{"compound": "monoclinic Rb2FeVO5", "space_group": "P2_1", "method": "r2SCAN", "volume per atom [Å³/atom]": 19}
{"compound": "trigonal manganese selenide (MnSe)", "space_group": "P-3m1", "method": "r2SCAN+rVV10", "volume per atom [Å³/atom]": 23, "measured": "MnSe (P63mc): volume = 24.70 Å³/atom (diffraction)"}
{"compound": "Cs2MgBr4", "space_group": "Pnma", "method": "r2SCAN+rVV10", "volume per atom [Å³/atom]": 38}
{"compound": "rhombohedral Eu2SbI", "space_group": "R-3m", "method": "r2SCAN+rVV10", "volume per atom [Å³/atom]": 36}
{"compound": "rhombohedral Ba3Tm2O6", "space_group": "R3", "method": "r2SCAN", "volume per atom [Å³/atom]": 19}
{"compound": "trigonal Tl2Pb2Sb2Te3", "space_group": "P-3m1", "system": "spin polarisation off", "method": "r2SCAN+rVV10", "volume per atom [Å³/atom]": 33}
{"compound": "hexagonal TiFeBe4", "space_group": "P-6m2", "method": "r2SCAN", "volume per atom [Å³/atom]": 10}
{"compound": "tetragonal Zr3Nb6Ga", "space_group": "P4/mmm", "method": "PBE", "volume per atom [Å³/atom]": 19}
{"compound": "A15 V3Si", "space_group": "Pm-3n", "system": "no spin", "method": "r2SCAN", "volume per atom [Å³/atom]": 13, "measured": "V3Si (Pm-3n): volume = 13.15 Å³/atom (diffraction)"}
{"compound": "orthorhombic YPdAl2", "space_group": "Cmcm", "method": "r2SCAN", "volume per atom [Å³/atom]": 19}
{"compound": "rhombohedral RbNaO", "space_group": "R-3m", "method": "r2SCAN+rVV10", "volume per atom [Å³/atom]": 21}
{"compound": "KC4N3", "space_group": "R-3c", "method": "r2SCAN", "volume per atom [Å³/atom]": 17}